According to r²SCAN+rVV10, the (310) face of Rb2Te3 [#62] has a surface energy γ of 0.30 J m-2.
According to r²SCAN, TiNb2N4 [#63] has an average volume per atom of 10.6 Å^3/atom.
According to r²SCAN+rVV10, the (510) face of Co7Pt3 [#12] has a surface energy γ of 2.31 J m-2.
At the r²SCAN level, cubic BaZrO3 [#221] (spin-paired calculation) shows an average volume per atom of 14.9 Å^3/atom. Experiment gives BaZrO3 (Pm-3m) a volume of 14.73 Å³/atom (diffraction).
At the r²SCAN level, the (20-1) face of Hg8Cd7NiO16 [#12] shows a surface energy γ of 0.44 J m-2.
According to HSE06, Ba3Ti2O7 [#139] (remark: or more) has a HSE06 conduction-band effective mass in the heavy-mass direction of 50 m_0.
According to r²SCANh, Ag2GeSeS2 [Cmc21] has an average volume per atom of 23.5 Å^3/atom.
According to PBEsol, perovskite CaMoO3 has an average volume per atom of 11.6 Å^3/atom. Experimentally, it has a volume of 11.84 Å³/atom (diffraction).
At the r²SCAN level, the (001) surface of Sc2Mg3Ru [P4/mmm] shows a surface energy γ of 0.79 J m-2.
At the r²SCAN level, the (010) face of AgPSe [#62] shows a work function of 5.18 eV.
According to r²SCAN, the C_i defect in Ta3W [#71] has a change in cell volume induced by one extra carbon atom of 7.4 Å³ and a difference in total cell magnetic moment (with minus without one interstitial C atom) of 0.00 Bohr magnetons.
According to r²SCAN+rVV10, the (20-1) surface of Ag2In2Te3S [C2] has a surface energy γ of 0.44 J m-2.
At the r²SCAN level, Sc5Rh2Ga5 [#71] shows a shear modulus μ of 60 GPa and an E-modulus of 151 GPa.
According to r²SCAN, Co5Si [Pmmn] has an average volume per atom of 10.8 Å^3/atom.
At the r²SCAN level, Na2GeTeO6 [#163] shows a magnetic moment per atom of 0.00 μB/atom.
According to HSE06, RbK2ScV2O8 [#164] has a calculated minimum direct energy gap of 4.80 eV.
According to r²SCAN+rVV10, ZnAl4S7 [Pmn21] has a ρ of 2.29 g/cm³, an energy above the convex hull of competing phases of 102 meV per atom and an energy of cohesion of 4.32 eV/atom.
At the r²SCAN+rVV10 level, SrGdBi [#139] shows a ρ of 7.29 g/cm³, an energy above the convex hull of competing phases of 9 meV per atom, an energy of cohesion of 3.83 eV/atom and a N(EF) of 0.52 per eV per atom.
At the r²SCAN level, SmFe2Al [#51] shows a ρ of 6.71 g/cm³, an energy above the convex hull of competing phases of 23 meV per atom and a N(EF) of 0.45 per eV per atom.
According to r²SCAN+rVV10, the (311) surface of UB12 [Fm-3m] has a surface energy γ of 3.43 J m-2.
According to r²SCAN, the (102) face of MgBeTe2 [#122] has a surface energy γ of 0.37 J m-2.
At the the study of a defect (r²SCAN, against HSE06's band edges) level, the Cu_i defect in HfO2 [#29] shows a defect formation energy at mid-gap under the most favorable growth conditions of 3.63 eV and an interstitial formation energy at mid-gap (elemental reference) of 3.63 eV.
At the the study of doping limits (r²SCAN, against HSE06's band edges) level, LaY3O6 [#206] shows a CBM energy minus n-type Fermi-level pinning energy of 0.33 eV and an E_pin(p-type) − E_VBM of 0.65 eV.
At the r²SCAN+rVV10 level, SrAg2GeS4 [#23] shows a formation energy per atom of -0.89 eV/atom.